First-principles data

We ran HSE06+D3(BJ) on a freestanding sheet of ZrSeHI [R3m, #160] (1 layer) (remark: doubtful) and found that its CBM depth below vacuum is 2.41 eV.
When the (100) surface of CsSrCl3 [P4/mbm] (3.9 Å film) is calculated with PBEsol+D4+SOC, the CBM depth below vacuum is 2.09 eV.
We ran r²SCAN+rVV10 on the CoGeTe (001) surface [Pbca, #61] (5.5 Å film) and found that its CBM depth below vacuum is 5.03 eV.
We ran EV93 on the AgSrP (11-20) surface [P6_3/mmc, #194] (8.7 Å film) and found that its CBM depth below vacuum is 2.64 eV.
When the CuSrSF (100) surface [P4/nmm, #129] (17.5 Å film) is calculated with PBEsol, the CBM depth below vacuum is 2.07 eV.
We ran r²SCAN+SOC on the Tl3Na2Br5 (110) surface [C2/m, #12] (8.4 Å film) and found that its CBM depth below vacuum is 2.59 eV.
When a freestanding sheet of WTe2 [P-6m2, #187] (1 layer) is calculated with HISS+SOC, the CBM depth below vacuum is 3.60 eV.
When the SnRhTe (100) surface [P2_1/c, #14] (11.8 Å film) is calculated with r²SCAN+rVV10, the CBM depth below vacuum is 4.90 eV.
We ran HSE06 on a neutral vacancy on the selenium sublattice (site 2 of 3) in a sheet of ordered HfS0.5Se1.5 (36-atom cell) and found that its CBM depth below vacuum is 4.62 eV.
We ran SCAN+rVV10 on the (010) surface of Ba5SnS6 [C2/m] (19.9 Å film) and found that its CBM depth below vacuum is 1.17 eV.
When the BiCdBaF (100) surface [P4/nmm, #129] (9.3 Å film) is calculated with HISS+SOC, the CBM depth below vacuum is 2.23 eV.
We ran PBEsol on the Pb2CaTe3 (11-20) surface [P-3m1, #164] (11.3 Å film) and found that its CBM depth below vacuum is 3.69 eV.
We ran PBEsol on a neutral Se-on-Mo antisite (site 1 of 2) in a sheet of WMo2Se6 (27-atom cell) and found that its CBM depth below vacuum is 4.73 eV.
We ran HSE06 on the (100) surface of Ba2AgSbO6 [I4/m] (11.2 Å film) and found that its CBM depth below vacuum is 4.96 eV.
We ran LDA on a sheet of Ga2TeS (remark: doubtful) and found that its CBM depth below vacuum is 4.21 eV.
When the ordered ZnS0.5Te0.5 (11-20) surface [R3m, #160] (4.0 Å film) is calculated with PBEsol, the CBM depth below vacuum is 3.08 eV.
When a freestanding sheet of ordered Sb2Se1.5Te1.5 is calculated with r2SCAN (remark: doubtful), the CBM depth below vacuum is 4.56 eV.
When Sn2S3 (Pnma) is measured, the electron affinity is 3.56 eV (single crystal, 300 K, XPS and IPES). We ran rSCAN on a sheet of Sn2S3 [P21/m] (2 layers) and found that its CBM depth below vacuum is 4.72 eV.
We ran r2SCAN on the GaBAs2 (11-20) surface [P3m1, #156] (7.3 Å film) and found that its CBM depth below vacuum is 4.11 eV.
We ran LDA on the CaCs2F4 (001) surface [I4/mmm, #139] (7.4 Å film) and found that its CBM depth below vacuum is 0.83 eV.
When the (110) surface of Al2NP [Pmc21] (9.0 Å film) is calculated with r2SCAN, the CBM depth below vacuum is 3.27 eV.
Experiment gives CdTe (F-43m) an electron affinity of 4.28 eV. When the (010) surface of CdTe [Pbca] (18.4 Å film) is calculated with HLE17, the CBM depth below vacuum is 4.86 eV.
When InSb (phase not stated) is measured, the electron affinity is 4.59 eV (77 K). When the (100) surface of InSb [P42/mnm] (11.9 Å film) is calculated with GAM, the CBM depth below vacuum is 4.06 eV.
We ran r2SCAN on a sheet of In3GaSe4 (remark: doubtful) and found that its CBM depth below vacuum is 4.33 eV.